DFT results

Tl knocked out of InP / VASP (LDA) / threshold electron energy for displacement: 601 keV / FP formation energy: 4.82 eV / recombination barrier: 0.358 eV / pair relaxation volume ΔV_rel: -9.18 Å^3
HfO2: monoclinic HfO2 with 2 Ti and 2 H added, and 2 Hf removed, structure 987b65 / r2SCAN / energy change from the start: -1.58 eV
rhombohedral zirconium nitride iodide (ZrNI) (R-3m), (0001) surface plane / r²SCAN+rVV10 / ionization potential (IP): 5.44 eV
single hole in the corundum polymorph of Al2O3 subjected to +1% and 0% strains / VASP (tuned hybrid, single points) / energy gain upon self-trapping: 0.781 eV / energy barrier for hopping: 0.299 eV / optical depth (E_opt): 2.83 eV
cubic bismuth platinate (Bi2Pt2O7) (Fd-3m) / r2SCAN / cell volume per atom: 12.9 Å³/atom; vs experiment: volume = 12.68 Å³/atom (diffraction)
Ce3ThN4 (Pm-3m) / r2SCAN / net magnetization: 0.28 μB per atom
rhombohedral KB3Cl3 (R-3) / DD-RSH-CAM / calculated DD-RSH-CAM minimum direct gap minus fundamental gap: 0.15 eV
A-type praseodymium sesquioxide (P-3m1) / r2SCAN / cell volume per atom: 16.0 Å³/atom; vs experiment: Pr2O3 (P321): volume = 15.40 Å³/atom (diffraction)
trigonal Pb2(BO3)Br (P321) / r²SCAN+rVV10 / mh* along the heaviest direction: 1.88 m0 / VB1–VB2 splitting at the VBM: 1.00 eV / smallest vertical gap to the next band up among states near the conduction band edge: 1.25 eV / minimum energy spacing between the highest and second-highest valence bands near the band edge: 0.68 eV
(100)-oriented orthorhombic BaCS3 surface (Pna21) / r²SCAN+rVV10 / surface energy per unit area: 0.30 J m⁻²
triclinic potassium iodate (KIO3) (P1) / r2SCAN / calculated band gap: 3.39 eV; vs experiment: optical gap = 4.02 eV (single crystal, 298 K, optical absorption edge)
(11-20)-oriented rhombohedral MgMnAu5Zn3 surface (R3m) / RPBE / RPBE-calculated hydrogen adsorption energy ΔE_H*: 0.19 eV / ΔE_CO* (RPBE): -0.56 eV / ΔE_H* − ΔE_CO* from RPBE: 0.74 eV
Ge:Ga (N_Ga = 10^19 cm⁻³, T_growth = 1000 °C) / VASP (PBEsol with hybrid band edges) (remark: in holes, at the solubility limit) / doping limit in cm⁻³ (log10): 20.74
tetragonal WO(PO4) (P4/n) / r2SCAN / E_f: -2.25 eV per atom
tetragonal beryllium chromate (BeCrO4) (I-4) / r²SCAN+U / net magnetization: 0.00 μB per atom
Sr2La3H13 (C2), element: H, temperature: 600, vacancies: 2 / PET-MAD, by classical dynamics / log10 H self-diffusivity (or upper limit) in MD simulations with a universal machine-learned force field at T = 600 K and 2% H-site vacancy concentration: -5.23 cm²/s / log10 partial ionic conductivity of hydrogen at 600 K with 2% of H sites unoccupied (MD with a universal ML force field, value or upper bound): 0.08 S/cm / activation energy for H diffusion with 2% H vacancies from MD with a universal potential: 0.24 eV
orthorhombic TbAl (Pbcm), interstitial H atom / r2SCAN (remark: 4f moments left out) / H binding energy (one added atom): 0.38 eV / excess volume of the cell with one added H atom over the pristine cell: 2.1 Å^3 / Δμ_tot of the cell upon incorporation of a single H atom: 0.00 μB
monoclinic Na2DyCl5 (P21/c) / r²SCAN+rVV10 (remark: 4f moments left out) / net magnetization: 0.00 μB per atom
tetragonal lead bismuth oxyiodide (PbBiO2I) (I4mm) / HSE06 / calculated minimum direct band gap: 3.03 eV
(101)-oriented tetragonal Ce2BiN2 surface (I4/mmm) / r2SCAN / surface energy per unit area: 0.82 J m⁻²
orthorhombic Zn4SiTe6 (C222), interstitial H atom / the study of a defect (r²SCAN+rVV10, against HSE06's band edges) / H⁺ interstitial formation energy at the valence band edge: 0.83 eV / energy of formation of the defect with the Fermi energy at the gap centre, in the growth limit that favours it: 1.68 eV
monoclinic Nb2O3Br4 (C2) / r²SCAN+rVV10 / calculated band gap: 2.11 eV
400 °C-grown SnS + 50% SnSe alloy (anion share 0.9, K dopant at 10^17.5 atoms/cm³) / VASP (PBEsol with hybrid band edges) / common logarithm of the number of holes per cubic centimeter: 18.55 / EA − EV: 0.00237 eV / supersaturation of the dopant: -0.314 eV
tetragonal Ca2Sb (I4/mmm) / PBE / net magnetization: 0.00 μB per atom